DFT results

We ran TASK on CaZn2P2 (P-3m1) (on the r2SCAN structure) and found that its computed smallest direct band-gap energy Eg,dir is 1.93 eV. When bismuth silicon oxide (Bi12SiO20) (I23) (on the r2SCAN structure) is calculated with r2SCANh, the computed smallest direct band-gap energy Eg,dir is 3.89 eV. When rhombohedral CsGeBr3 (R3m) is calculated with revTPSS, the computed smallest direct band-gap energy Eg,dir is 1.36 eV. When CuHg(SeO3)2 (P2_1/c) is calculated with optB88-vdW, the computed smallest direct band-gap energy Eg,dir is 0.87 eV. When hexagonal perovskite Ba5Ta4O15 is calculated with BEEF-vdW, the computed smallest direct band-gap energy Eg,dir is 3.26 eV. When Ruddlesden–Popper Sr3Ti2O7 is calculated with HSE06, the computed smallest direct band-gap energy Eg,dir is 3.76 eV. As measured, In2O3 (Ia-3) has a band gap of 2.9 eV (cubic bixbyite). We ran r2SCAN0 on bixbyite indium oxide (Ia-3) and found that its computed smallest direct band-gap energy Eg,dir is 3.82 eV. In experiments on Na2Ta4O11 (R-3c), the smallest direct gap is 4.5 eV (powder, UV-vis diffuse reflectance). We ran vdW-DF3-opt2 on natrotantite (Na2Ta4O11) and found that its computed smallest direct band-gap energy Eg,dir is 3.62 eV.